First-principles data

compound	space group	functional	cell volume per atom [Å3/atom]	experiment
ScGaO3	C2/m, No. 12	r2SCAN0	12	-
NiRuSe4	P21/c	PBEsol	17	-
magnesium thioindate	Fd-3m, No. 227	HSEsol	22	volume = 21.80 Å³/atom (diffraction)
corundum-type gallia	-	r²SCAN	10	Ga2O3 (C2/m): volume = 10.44 Å³/atom (273 K, diffraction)
YBi2O4I	P4/mmm	r2SCAN+rVV10	18	volume = 18.14 Å³/atom (diffraction)
Pd2SnSe3	P-3m1, No. 164	r2SCAN+rVV10	21	-
AgZn3GaS5	P1, No. 1	r2SCAN+rVV10	20	-
Ho2Hg3Pb3	Pmmm, No. 47	r²SCAN	25	-